Computed values

ordered ScVGe0.5Si0.5 (P4mm, #99); DFT (LDA); net magnetic moment μ: 0.01 μB/atom
Hf3SnO8 (P2/m, #10), external pressure of 3 GPa; WC; volume: 12.3 Å³/atom
ScZr2C3 (I4/mmm, #139), +4.5% biaxial strain in (110), no Poisson relaxation; BLYP; calculated bandgap: 0.00 eV
PtSe2 (P-3m1), on the lattice of PtS2; PBE+D3(BJ); bulk modulus B: 149 GPa
C54 TiSi2 (Fddd, #70); DFT-PBE; volume: 14.1 Å³/atom [measured: volume = 14.14 Å³/atom (diffraction)]
Mn6AgZnN2 (P4/mmm), +3% uniaxial strain along [110]; DFT-PBE; density of states within about 0.2 eV of the Fermi energy: 0.844 states/eV per atom; near-E_F spin polarization: -12.07 %; highest spin magnetic moment among all atomic sites: 2.554 μ_B
cubic SrVO3 (Pm-3m), spins alternating (001) planes; DFT-PBE (remark: doubtful); highest spin magnetic moment among all atomic sites: 0.263 μ_B
CuAl4 (Ccce); DFT-PBEsol; distance from aluminum to the furthest atom in its first coordination sphere: 3.011 Å
α-LiFeO2-type LiInO2; PET-MAD-S 1.6 (machine-learned potential) (remark: without LO-TO splitting); highest-frequency Γ mode without LO–TO splitting: 567 cm^-1
KInClBr (Amm2, #38); rev-vdW-DF2; hole effective mass (harmonic mean over directions): 0.400 mₑ
AgCuAl2 (R3m), +2% biaxial strain in the (11-20) plane; PET-MAD-S 1.6 (machine-learned potential); strain energy: 5.899 meV atom⁻¹; mean biaxial stress (tension positive): 3.119 GPa
ZrTi3Si4 (Pm); DFT (LDA); enthalpy of formation: -0.89 eV atom⁻¹
Bi2AlFeO6 (R3, #146), -3% [0001] uniaxial strain; HSEsol (remark: not the ground state); highest spin magnetic moment among all atomic sites: 4.183 μ_B
Ni2GeSi (Pmc21), +1% biaxial strain in the (010) plane, other dimensions held; DFT-PBEsol; calculated bandgap: 0.00 eV
CaCu2O2 (I41/amd, #141), biaxial ε_∥ = -1%, (001) plane; PET-OMat-S+D3(BJ) (machine-learned potential); volume: 12.6 Å³/atom
Hg2Mn3O8 (C2/m, #12); DFT-PBEsol; enthalpy of formation: -1.33 eV atom⁻¹
BiSbTe3 (Cm, #8); PBE+D3(BJ); lattice constant a: 15.39 Å; lattice constant b: 4.276 Å; unit-cell parameter c: 9.673 Å; density ρ: 7.465 g cm⁻³; average nearest-neighbor distance ⟨d_NN⟩: 2.943 Å; cell angle beta (conventional cell): 94.16 degrees
Fe2SiSn2 (Cmce, #64); DFT-PBE; enthalpy of formation: 0.09 eV atom⁻¹
cubic CdS (F-43m, #216), external pressure of 2 GPa; DFT-PBE (remark: without LO-TO splitting); highest-frequency Γ mode without LO–TO splitting: 232 cm^-1 [measured: CdS (F-43m): highest zone-centre phonon = 246 cm⁻¹ (film, 4.1 nm, 100 K, in situ resonant Raman)]
Rb2MnSe2 (Ibam, #72), sheared by +5.4% between the [010] and [100] axes; DFT (LDA); calculated bandgap: 0.92 eV
AlGaP2 (P3m1); DFT-PBE; lattice constant a: 3.881 Å; unit-cell parameter c: 6.386 Å; density ρ: 3.162 g cm⁻³; average nearest-neighbor distance ⟨d_NN⟩: 2.380 Å; minimum distance from Al to its nearest neighbors: 2.376 Å; distance from aluminum to the furthest atom in its first coordination sphere: 2.390 Å
Ca2AuN (Fm-3m, #225), external pressure of 2.5 GPa; DFT-PBE (remark: doubtful: the gap is so narrow that the bands may be inverted); electron effective mass: 0.15 mₑ
Pb2Ni2Te5 (P-3m1, #164); rVV10; density ρ: 7.896 g cm⁻³; average nearest-neighbor distance ⟨d_NN⟩: 2.844 Å; lattice constant a: 4.021 Å; unit-cell parameter c: 17.57 Å; average Ni-site bond length (6 nearest neighbors): 2.670 Å
WC-type NbN; RPBE; density of states within about 0.2 eV of the Fermi energy: 0.114 states/eV per atom
CuSnO3 (R32, #155); DFT (r2SCAN); enthalpy of formation: -1.29 eV atom⁻¹
Al2Te3 (P61, #169), external pressure of 2 GPa; HSE06@PBE; calculated bandgap: 1.48 eV [measured: Al2Te3 (phase not stated) at ambient pressure: band gap = 2.4 eV]
Si3CSn2 (P3m1, #156); DFT (LDA); enthalpy of formation: 0.40 eV atom⁻¹
ordered InP0.5As0.5 (Pmn21, #31), -0.5% [100] uniaxial strain; DFT-PBE; strain energy: 0.228 meV atom⁻¹; tension-positive uniaxial stress: -0.386 GPa
PbAl2TiO6 (P4/mmm, #123); MACE-MPA-0 (machine-learned potential); volume: 10.4 Å³/atom
AgI (Pm-3m); DFT-PBE (remark: doubtful); density of states within about 0.2 eV of the Fermi energy: 0.031 states/eV per atom
ordered Sn0.5Ge0.5Se (R-3m, #166); DFT-PBEsol; lattice constant a: 4.063 Å; unit-cell parameter c: 20.02 Å; density ρ: 6.081 g cm⁻³; average nearest-neighbor distance ⟨d_NN⟩: 2.844 Å; minimum distance from Se to its nearest neighbors: 2.809 Å; distance from selenium to the furthest atom in its first coordination sphere: 2.951 Å
InAuSb2 (C2/m); PBEsol+SOC; density of states within about 0.2 eV of the Fermi energy: 0.484 states/eV per atom